{"compound": "Cu2Zn (100)", "space_group": "I4/mmm, #139", "system": "t_film = 3.9 Å", "method": "PBEsol", "surface energy per unit area [J/m2]": 1.69}
{"compound": "Sr2ZrRuO6", "space_group": "I4/m, #87", "system": "nitrogen dopant on an oxygen site (N_O) (6-fold site), with 16.7% nitrogen", "method": "r2SCAN", "remark": "doubtful", "c-axis lattice parameter [Å]": 8.239}
{"compound": "bronze-phase TiO2 (001)", "system": "t_film = 12.5 Å", "measured": "TiO2 (rutile, P42/mnm): mean surface energy = 2.2 J/m² (calorimetry)", "method": "PBEsol", "surface energy per unit area [J/m2]": 0.55}
{"compound": "Ga3Al3P4Sb2", "space_group": "Pmm2, #25", "system": "tellurium dopant on an antimony site (Te_Sb) (next to 4 Ga), on 1 of 4 sublattice sites", "method": "r2SCAN", "remark": "doubtful: it includes the strain energy of another functional's geometry", "substitutional energy [eV]": 0.62}
{"compound": "delta-TiH2 (111)", "space_group": "Fm-3m, #225", "system": "t_film = 17.9 Å", "method": "LDA", "N(E) within ~0.2 eV of EF [states/eV per atom]": 0.691}
{"compound": "NaCl (110)", "system": "t_film = 11.9 Å", "measured": "NaCl (Fm-3m): ionisation energy = 9 eV", "method": "revPBE", "E_vac − E_VBM [eV]": 6.17}
{"compound": "NiAs-type CrTe (11-20)", "system": "t_film = 4.0 Å", "method": "PBEsol", "surface energy per unit area [J/m2]": 0.48}
{"compound": "Nb2CN", "space_group": "R-3m", "method": "PBE", "N(E) within ~0.2 eV of EF [states/eV per atom]": 0.311, "average electron speed at the Fermi level [10⁵ m/s]": 7.229}
{"compound": "ordered Sn0.5Ge0.5S0.5Se0.5", "space_group": "Pmc2_1, #26", "method": "HSE06@PBE", "calculated smallest direct gap [eV]": 1.380}
{"compound": "cubic BaZrO3", "space_group": "Pm-3m, #221", "system": "nitrogen dopant on an oxygen site (N_O), with 4.17% nitrogen", "method": "vdW-DF2", "cell spin magnetic moment [μ_B]": 1, "largest local magnetic moment (spin contribution) [μ_B]": 0.709}
{"compound": "Pt3PdGeSi3", "space_group": "Pm, #6", "system": "neutral platinum vacancy (V_Pt) (next to 1 Ge, 2 Pd, 2 Pt and 5 Si), 32-atom supercell", "method": "r²SCAN+rVV10", "N(E) within ~0.4 eV of EF [states/eV per atom]": 0.253}
{"compound": "chalcopyrite LiGaTe2", "system": "aluminum dopant on a gallium site (Al_Ga), on 1 of 10 sublattice sites", "method": "SevenNet-0 (machine-learned potential)", "substitutional energy [eV]": -0.40}
{"compound": "α-LiMgP", "system": "silicon dopant on a phosphorus site (Si_P), on 1 of 16 sublattice sites", "method": "r2SCAN", "substitutional energy [eV]": 3.28}
{"compound": "BaSrMnSnO6", "space_group": "P3m1, #156", "method": "SevenNet-l3i5 (machine-learned potential)", "largest normal-mode wavenumber at the simulation cell's Brillouin-zone center [1/cm]": 617.4}
{"compound": "rock salt AlN (110)", "system": "t_film = 11.5 Å", "method": "PBEsol", "surface energy per unit area [J/m2]": 3.37}
{"compound": "ZrO2", "system": "(010) slab, thickness of about 8 Å, with substitution of the outermost Zr by Sn", "method": "PBE", "calculated energy band gap [eV]": 1.71}
{"compound": "Si2CGe", "space_group": "Cm, #8", "system": "neutral germanium vacancy (V_Ge) (site 2 of 3), pure-element reservoirs, 36-atom supercell", "method": "PBE", "remark": "doubtful: it includes the strain energy of another functional's geometry", "ΔEf [eV]": 0.50}
{"compound": "TaVN2", "space_group": "P-6, #174", "method": "r²SCAN+rVV10", "remark": "doubtful", "N(E) within ~0.4 eV of EF [states/eV per atom]": 0.226}
{"compound": "TaNbCN", "space_group": "P3m1, #156", "method": "optB88-vdW", "N(E) within ~0.4 eV of EF [states/eV per atom]": 0.382}
{"compound": "IrPtO4", "space_group": "Cmmm, #65", "system": "fluorine dopant on an oxygen site (F_O) (next to 1 Ir and 2 Pt), on 1 of 16 sublattice sites", "method": "LDA", "remark": "doubtful: it includes the strain energy of another functional's geometry", "substitutional energy [eV]": 0.46}
{"compound": "ZnSnSbP", "space_group": "Cc", "method": "r2SCAN", "density [g cm⁻³]": 5.242, "mean nearest-neighbour distance [Å]": 2.486, "Sb–neighbour distance averaged over the 4 closest atoms [Å]": 2.730, "P–neighbour distance averaged over the 4 closest atoms [Å]": 2.466}
{"compound": "Bi2BrI5", "space_group": "Cm", "method": "HSE06@PBE", "calculated widest gap in the density of states around EF [eV]": 3.127, "calculated E_LUMO − E_HOMO [eV]": 3.127}
{"compound": "stishovite (SiO2)", "system": "(101) slab, t_film = 9.0 Å", "measured": "SiO2 (amorphous): ionisation energy = 9.4 eV", "method": "HSE06@PBE", "E_vac − E_VBM [eV]": 8.40}
{"compound": "M'-YTaO4", "measured": "YTaO4 (C2/c): optical gap = 5.0 eV (single crystal, absorption edge from Tauc plots of polarized transmittance)", "method": "BLYP", "calculated smallest direct gap [eV]": 4.381}
{"compound": "ordered Sb2S1.5Se0.5Te", "system": "tin dopant on an antimony site (Sn_Sb) (site 3 of 4) in a sheet, on 1 of 16 sublattice sites", "method": "HSEsol", "remark": "doubtful", "cell spin magnetic moment [μ_B]": 1}
{"compound": "Hf5Ge3", "space_group": "P6_3/mcm, #193", "system": "aluminum dopant on a germanium site (Al_Ge), with 8.33% aluminum", "method": "PBE", "N(E) within ~0.4 eV of EF [states/eV per atom]": 0.517}
{"compound": "BaAl2", "space_group": "Fd-3m, #227", "method": "r²SCAN+D3(BJ)", "N(E) within ~0.4 eV of EF [states/eV per atom]": 0.465}
{"compound": "cementite-type Pd3P", "measured": "volume = 14.35 Å³/atom (diffraction)", "method": "PBEsol", "cell volume per atom [Å^3/atom]": 14.3}
{"compound": "TiRuO4", "space_group": "Cmmm, #65", "method": "PBEsol", "lattice parameter a [Å]": 6.475, "unit-cell edge length b [Å]": 6.580, "c-axis lattice parameter [Å]": 2.942, "density [g cm⁻³]": 5.641, "mean nearest-neighbour distance [Å]": 1.954, "minimum interatomic distance [Å]": 1.941}
{"compound": "ordered Cs0.25Rb0.75GaS2", "space_group": "C2, #5", "method": "PBE", "calculated energy band gap [eV]": 2.90}
{"compound": "Ba3Cd2As4", "space_group": "C2/m", "system": "(010) surface, 7.0 Å film", "method": "PBE", "mean nearest-neighbour distance [Å]": 2.809, "distance between the top and bottom atomic planes of the slab [Å]": 5.081, "minimum interatomic distance [Å]": 2.351}
{"compound": "ordered W0.5Mo0.5Ge0.5Si1.5", "space_group": "Amm2, #38", "method": "r2SCAN", "cell volume per atom [Å^3/atom]": 13.8}